Relaxed structures from a DFT study of Mo on In's site in InAs (F-43m)

They can include metastable forms and reference structures, such as a clean host or a free molecule. Learned potentials proposed many of the starting structures, and made any amorphous part.

A periodic cell (As27In26Mo, charge -2, net moment 1 μB), relaxed in DD-RSH-CAM:
54
Lattice="9.1235 0 -9.1235 0 9.1235 -9.1235 9.1235 9.1235 0" pbc="T T T"
In 12.143 12.128 -18.203
In 15.258 15.247 -18.208
As 16.9 16.855 -16.915
As 10.586 10.546 -16.774
As 13.687 13.694 -16.741
In 18.194 15.247 -15.266
In 15.277 18.171 -15.286
In 12.149 9.136 -15.215
In 9.16 12.131 -15.219
In 15.192 12.175 -15.201
In 12.184 15.203 -15.19
As 10.633 7.585 -13.7
As 7.585 10.635 -13.707
As 13.678 10.642 -13.691
As 10.636 13.693 -13.686
As 16.734 13.69 -13.689
As 13.681 16.777 -13.686
In 12.15 6.081 -12.156
In 9.116 9.123 -12.185
In 15.212 9.141 -12.162
In 6.076 12.149 -12.165
In 12.171 12.175 -12.175
In 15.179 15.199 -12.185
In 18.197 12.116 -12.145
In 9.164 15.242 -12.12
In 12.081 18.172 -12.093
As 10.639 4.53 -10.65
As 4.534 10.634 -10.656
As 10.64 10.64 -10.65
As 7.589 13.689 -10.659
As 7.594 7.592 -10.65
As 13.693 7.589 -10.647
As 16.792 10.509 -10.583
As 13.677 13.69 -10.627
As 10.447 16.854 -10.476
In 15.228 12.112 -9.175
In 12.095 15.251 -9.173
Mo 9.132 0.095 -9.115
In 9.118 6.057 -9.126
In 6.06 9.123 -9.128
In 12.176 9.12 -9.126
In 9.117 12.182 -9.128
As 7.594 4.529 -7.606
As 4.542 7.587 -7.611
As 10.641 7.591 -7.604
As 7.595 10.64 -7.605
As 13.698 10.633 -7.599
As 10.646 13.687 -7.597
In 6.086 6.081 -6.097
In 9.12 9.121 -6.069
In 12.161 12.15 -6.087
As 4.555 4.559 -4.566
As 7.599 7.587 -4.555
As 10.648 10.635 -4.549

A periodic cell (As27In26Mo, net moment 1 μB), relaxed in DD-RSH-CAM:
54
Lattice="9.1235 0 -9.1235 0 9.1235 -9.1235 9.1235 9.1235 0" pbc="T T T"
In 12.128 12.132 -18.238
As 10.53 10.532 -16.82
As 16.804 16.802 -16.808
As 13.672 13.674 -16.739
In 9.133 6.103 -15.212
In 6.104 9.125 -15.222
In 12.149 9.147 -15.219
In 15.206 12.173 -15.212
In 12.167 15.204 -15.204
As 10.651 7.611 -13.682
As 7.605 10.645 -13.681
As 13.686 10.661 -13.684
As 10.638 13.681 -13.685
As 16.734 13.681 -13.685
As 13.684 16.738 -13.685
In 6.081 6.082 -12.164
In 12.169 6.088 -12.161
In 9.126 9.127 -12.162
In 12.165 12.173 -12.155
In 15.22 9.143 -12.15
As 10.647 4.566 -10.64
As 7.602 7.603 -10.645
As 13.686 7.61 -10.646
As 16.833 10.542 -10.557
As 4.56 10.648 -10.641
As 10.645 10.647 -10.64
As 7.601 13.689 -10.642
As 13.694 13.678 -10.629
As 10.572 16.801 -10.564
In 6.116 3.013 -9.126
In 3.034 6.102 -9.12
In 9.124 6.086 -9.122
In 15.214 6.099 -9.116
In 6.081 9.127 -9.124
In 12.167 9.126 -9.12
In 9.123 12.171 -9.122
Mo 9.119 18.2 -9.131
As 7.602 4.564 -7.603
As 4.562 7.613 -7.595
As 10.645 7.602 -7.601
As 7.601 10.647 -7.605
As 13.687 10.645 -7.603
As 10.644 13.687 -7.602
In 3.044 3.048 -6.081
In 9.118 3.026 -6.099
In 6.081 6.087 -6.081
In 9.121 9.126 -6.083
As 4.562 4.565 -4.56
As 7.596 7.609 -4.562
As 10.642 10.645 -4.566
In 3.025 0.005 -3.023
In 0.012 3.03 -3.023
In 6.083 3.047 -3.039
In 9.118 6.099 -3.03

A periodic cell (As27In26Mo, net moment 3 μB), relaxed in DD-RSH-CAM:
54
Lattice="9.1235 0 -9.1235 0 9.1235 -9.1235 9.1235 9.1235 0" pbc="T T T"
In 12.146 12.134 -18.224
As 16.802 16.808 -16.813
As 10.629 10.535 -16.729
As 13.684 13.689 -16.737
In 9.127 6.116 -15.217
In 12.191 9.127 -15.176
In 9.145 12.139 -15.213
In 15.208 12.177 -15.208
In 12.165 15.203 -15.205
As 10.649 7.604 -13.675
As 7.606 10.645 -13.68
As 13.685 10.668 -13.684
As 10.638 13.69 -13.681
As 16.738 13.689 -13.686
As 13.686 16.734 -13.684
In 6.084 6.08 -12.162
In 12.154 6.07 -12.153
In 9.126 9.126 -12.158
In 12.164 12.177 -12.158
As 13.675 7.6 -10.65
As 10.635 4.536 -10.632
As 7.603 7.6 -10.642
As 16.743 10.515 -10.635
As 4.561 10.644 -10.639
As 10.643 10.65 -10.641
As 7.6 13.692 -10.645
As 13.688 13.688 -10.628
As 10.555 16.806 -10.573
Mo 9.125 0.048 -9.124
In 3.027 6.116 -9.118
In 9.124 6.079 -9.122
In 15.215 6.108 -9.126
In 6.085 9.126 -9.121
In 12.164 9.125 -9.124
In 15.231 12.13 -9.134
In 9.123 12.176 -9.122
As 7.615 4.536 -7.609
As 4.569 7.604 -7.596
As 10.644 7.601 -7.604
As 7.603 10.65 -7.604
As 13.684 10.644 -7.604
As 10.644 13.694 -7.602
In 6.103 0.013 -6.097
In 3.045 3.052 -6.082
In 6.091 6.07 -6.093
In 9.121 9.125 -6.085
As 4.562 4.566 -4.56
As 7.596 7.601 -4.573
As 10.644 10.645 -4.568
In 6.054 9.12 -3.071
In 3.023 0.013 -3.024
In 6.081 3.047 -3.038
In 9.121 6.107 -3.034
In 9.112 12.135 -3.025
